First-principles data

## ordered Sn0.25Si0.25Ge0.5 (P-4m2)
GFN1-xTB (tight binding) results
cell volume per atom: 25.2 Å³/atom

## In4Al2P3As3 (Pmm2), (001) biaxial strain, ε = -2%
DFT (PBE) results
calculated band gap: 0.46 eV

## Li2Ga2Se3S (Cm), +1% biaxial strain in the (001) plane
PET-MAD-S 1.6 (machine-learned potential) results
cell volume per atom: 22.6 Å³/atom

## BaGa2H2 (P-3m1), uniaxial [0001] strain of +3%, laterally clamped
PET-MAD-S 1.6 (machine-learned potential) results
lowest optical phonon frequency at Γ (imaginary shown as negative): 92.74 cm⁻¹

## Co2FeAl (Cmmm)
DFT (PBEsol) results
cell volume per atom: 11.1 Å³/atom

## Mg2AsBr (P3m1)
PBE+D3(BJ) results
cell volume per atom: 25.9 Å³/atom

## SnGeSiO6 (P2)
DFT (PBEsol) results
remark: without LO-TO splitting
highest Γ-point phonon frequency: 1066 cm⁻¹

## ordered Mg2Sn0.5Si0.5O4 (C2/m)
SevenNet-0 (machine-learned potential) results
bulk elastic modulus: 143 GPa

## C16 Zr2Ni
EAM (force field) results
cell volume per atom: 17.8 Å³/atom
experiment: volume = 18.47 Å³/atom (diffraction)

## TmDy2Mn2Si3 (Cmcm)
DFT (PBE) results
a: 4.138 Å
unit-cell edge length b: 10.70 Å
unit cell dimension c: 13.70 Å

## MgIrP2 (R3m)
DFT (PBE) results
a: 3.869 Å
unit cell dimension c: 19.44 Å
volumetric mass density: 5.506 g/cm^3
mean nearest-neighbor separation: 2.323 Å
shortest Mg–neighbor distance in the first coordination shell: 2.502 Å
maximum first-shell Mg–neighbour separation r_max: 2.615 Å

## TiRuNiPt (P4mm)
PET-OMat-S (machine-learned potential) results
cell volume per atom: 14.0 Å³/atom

## Cu15Al4 (P4/mmm), (001) biaxial strain, ε = +4.5%
DFT (r2SCAN) results
strain component in the direction normal to (001): -7.661 %

## SnPbSi6 (R3m), -0.5% biaxial strain in the (0001) plane
DFT (LDA) results
calculated band gap: 0.00 eV

## PtPb2 (P-3m1)
PBE+D3(BJ) results
lowest optical phonon frequency at Γ (imaginary shown as negative): 69.94 cm⁻¹

## ScAlO3 (Cm), -2.4% uniaxial strain along [100]
LAK results
remark: doubtful
CBM effective mass: 1.69 m₀

## TiO2 (Pnma), strained +2.25% in shear between [100] and [001]
DFT (PBEsol) results
mean nearest-neighbor separation: 1.825 Å
shortest O–neighbor distance in the first coordination shell: 1.767 Å
maximum first-shell O–neighbour separation r_max: 1.978 Å

## PbAs2O6 (P-31m), at a pressure of 7.5 GPa
DFT (PBE) results
cell volume per atom: 12.5 Å³/atom

## ZnCuO2 (P4/mmm)
SevenNet-l3i5 (machine-learned potential) results
lowest optical phonon frequency at Γ (imaginary shown as negative): -265.6 cm⁻¹

## wurtzite ZnO (P63mc)
PBE+SOC results
cell volume per atom: 12.3 Å³/atom
experiment: volume = 11.80 Å³/atom (diffraction)

## Al4TeSeS2, sheet
DFT (PBEsol) results
remark: doubtful
EA: 4.10 eV

## Fe3NiB4 (Pm), (010) biaxial strain, ε = +2.4%
DFT (PBE) results
maximum first-shell Fe–neighbour separation r_max: 2.228 Å
strain component in the direction normal to (010): -2.093 %

## bct Si (I4/mmm)
GFN1-xTB (tight binding) results
bulk elastic modulus: 78 GPa
experiment: Si (Fd-3m): bulk modulus = 99 GPa (experimental reference value)

## MnFeIn4O8 (F-43m), (001) biaxial strain, ε = -1%
DFT (PBEsol) results
remark: not the ground state
total magnetic moment per atom: 0.65 Bohr magnetons per atom

## cubic perovskite CsCdF3, (111) biaxial strain, ε = +3%
DFT (LDA) results
calculated band gap: 3.19 eV

## SnSi2O6 (C2), (001) biaxial strain, ε = +1.5%
HSE06@PBE results
calculated smallest valence-to-conduction band gap at the same k-point: 5.428 eV

## GeSi2O6 (C2), -1% uniaxial strain parallel to [001]
HSE06@PBE results
calculated smallest valence-to-conduction band gap at the same k-point: 6.862 eV

## scheelite-type SmAsO4, -2.4% uniaxial strain parallel to [100]
DFT (PBEsol) results
maximum site-projected spin moment: 4.959 Bohr magnetons
energy difference ΔE with respect to the unstrained lattice: 2.324 meV/atom
uniaxial stress σ (positive in tension): -2.951 GPa

## ordered CoGe0.25Si0.75 (R3), +0.5% uniaxial strain parallel to [0001]
GFN1-xTB (tight binding) results
cell volume per atom: 11.6 Å³/atom

## CoCu5Sn6 (R-3)
SevenNet-l3i5 (machine-learned potential) results
remark: without LO-TO splitting
highest Γ-point phonon frequency: 218 cm⁻¹

## ordered ZnS0.5Se0.5 (P4/nmm)
DFT (LDA) results
enthalpy of formation: -0.53 eV per atom

## lonsdaleite (C) (P6_3/mmc), (0001) biaxial strain, ε = -0.8%
GW (G0W0@PBE) results
calculated band gap: 4.46 eV
experiment: unstrained C (diamond, Fd-3m): band gap = 5.48 eV (298 K)